We ran RPA on orthorhombic calcium zirconate (r2SCAN-optimized structure) and found that its bulk modulus K is 165 GPa. In experiments on it, the bulk modulus is 154 GPa.
We ran r²SCAN+rVV10 on perovskite sodium manganese trifluoride (remark: in its own antiferromagnetic order) and found that its magnetic moment is 0.00 Bohr magnetons per atom.
When mercurous chloride in I4/mmm, No. 139 is calculated with r²SCAN+D4, the formation energy per atom is -0.74 eV/atom. Experiment gives it a formation enthalpy of -265.4 kJ/mol for Hg2Cl2 (calomel, 298.15 K).
When wurtzite CdS in P63mc is calculated with RPBE, the c33 is 78.4 GPa, the c44 is 15.1 GPa and the c66 is 16.7 GPa. In the lab, it shows a C33 of 91.83 GPa (hexagonal, single crystal, 298 K), a C44 of 14.3 GPa (wurtzite, single crystal, isothermal, static bending and torsion) and a C66 of 16.3 GPa.
When AsSeI in P21/c is calculated with MS2, the formation energy per atom is -0.16 eV/atom.
We ran PET-OMat (a learned potential that was trained on PBE), at its own relaxed structure and not DFT's on ScOs2 in P6_3/mmc, No. 194 and found that its average volume per atom is 16.9 Å^3/atom.
When K2Mg(CO3)2 in R-3m is calculated with r²SCAN+rVV10, Reuss's bound, as under hydrostatic pressure, the bulk modulus K is 60 GPa. Experiment gives it a bulk modulus of 57 GPa (single crystal, synchrotron single-crystal XRD in a diamond-anvil cell).
When tetragonal germanium dioxide is calculated with RPBE, the c33 is 481 GPa, the c44 is 122 GPa and the c66 is 207 GPa. Experiment gives it a C33 of 599.4 GPa (single crystal, ultrasonics), a C44 of 161.5 GPa (single crystal, ultrasonics) and a C66 of 258.4 GPa (rutile structure, 298 K).